SCAN gives a 2D sheet of tin diselenide (SnSe₂) (+3% in-plane biaxial strain) (remark: doubtful: the differences between the cells may be largely numerical noise or rounding; without LO-TO splitting) a highest-frequency Γ mode without LO–TO splitting of 245 cm⁻¹.

Experimentally, unstrained TiFeO3 (R-3) has a volume of 10.53 Å³/atom (diffraction). SevenNet-l3i5 (machine-learned potential) gives perovskite TiFeO₃ (space group #62) (under biaxial strain of +1% in the (100) plane) (remark: not the ground state) a mean atomic volume of 10 Å3/atom.

LDA predicts that rhombohedral cadmium metastannate has a m_e* of 0.18 m₀.

PBEsol gives Mg3V2As3 (space group R32) a calculated density of 4.923 g/cm³, a nearest-neighbor distance averaged over all atoms of 2.613 angstrom, an a of 7.121 angstrom, a length of lattice vector c of 9.205 angstrom and a mean distance between the magnesium site and the 14 closest atoms of 2.992 angstrom.

rigid-ion Morse (force field) gives Sr2ZrTiO6 (space group I4/m) (-2.25% uniaxial strain along [110], other dimensions held) an energy difference ΔE with respect to the unstrained lattice of 5.935 meV/atom and a uniaxial stress (tension positive) of -6.683 GPa.

PBEsol gives orthorhombic MgCoGeO₄ (space group #74) a Voigt–Reuss–Hill shear modulus of 73.69 GPa, an E_Hill of 192.9 GPa and a largest local magnetic moment (spin contribution) of 2.306 μB.

PBE+D3(BJ) gives monoclinic HfMoS₄ (space group #10) a lowest Γ-point phonon frequency excluding acoustic modes (imaginary reported as negative) of 93.61 cm⁻¹.

SCAN predicts that a 2D sheet of AlVSe₄ has a work function φ of 5.6 eV.

PET-OMAD-S (machine-learned potential) gives monoclinic Sc₃InGa₂N₆ (space group #15) a S-wave velocity of the polycrystalline material of 4.307 km/s and a θ_D from elastic constants of 644.6 K.

PET-OMat-S (machine-learned potential) gives rock salt titanium carbide (space group #225) (under biaxial strain of -0.75% in the (001) plane) an energy difference ΔE with respect to the unstrained lattice of 2.047 meV/atom and a mean in-plane normal stress in the tension-positive convention of -4.304 GPa.

Measurements on Na2GeO3 (Cmc21) find a volume of 13.78 Å³/atom (diffraction). PET-OMat-S (machine-learned potential) gives orthorhombic sodium germanate (Na₂GeO₃) (space group #36) a mean atomic volume of 14 Å3/atom.

CHGNet 0.3.0 (machine-learned potential) predicts that cubic magnesium hafnate (MgHfO₃) (space group #221) has a lowest Γ-point phonon frequency excluding acoustic modes (imaginary reported as negative) of -264.3 cm⁻¹.

PBE gives rhombohedral Sc₃InN₄ (space group #166) (+0.75% [11̄00] uniaxial strain) a calculated direct gap E_g,dir of 1.641 eV.

EAM (force field) predicts that rhombohedral PdPtNi₂ (space group #166) has a mean atomic volume of 13 Å3/atom.

PBEsol0 gives diamond-cubic Ge (space group Fd-3m) a calculated energy band gap of 1.4 eV.

PBE gives Pb2MnFeO6 (space group P4/mmm) an average DOS within approximately ±0.2 eV of the Fermi level of 0.352 states/eV per atom, a spin polarization P close to the Fermi level of 45.09 % and a largest local magnetic moment (spin contribution) of 2.943 μB.

PBE predicts that monoclinic In₄GaAlN₆ (space group #8) (-1% [001] uniaxial strain) (remark: doubtful: it includes the strain energy of another functional's geometry) has an energy difference ΔE with respect to the unstrained lattice of 2.247 meV/atom.

PET-OMAD-S (machine-learned potential) predicts that monoclinic Si₄C₃Ge (space group #8) (-1% [001] uniaxial strain) has a mean atomic volume of 12 Å3/atom.

HSE06 gives a 2D sheet of HfSeTe a calculated energy band gap of 0.2 eV.

PBE predicts that CoCu3In4 (space group P3m1) has a mean atomic volume of 19 Å3/atom.

PBE predicts that tetragonal W₂MoO₉ (space group #123) has an a of 3.830 angstrom, a length of lattice vector c of 11.49 angstrom, a calculated density of 5.988 g/cm³ and a nearest-neighbor distance averaged over all atoms of 1.914 angstrom.

SCAN gives ScInGaN3 (space group P3m1) (-1.6% biaxial strain in the (10-10) plane) (remark: doubtful) a m_e* of 0.42 m₀.

r2SCAN predicts that orthorhombic HfZrNb₂O₈ (space group #25) has a calculated energy band gap of 0.0 eV.

MACE-MPA-0 (machine-learned potential) gives rhombohedral PtNi₃Pb₄ (space group #160) a lowest Γ-point phonon frequency excluding acoustic modes (imaginary reported as negative) of -60.95 cm⁻¹.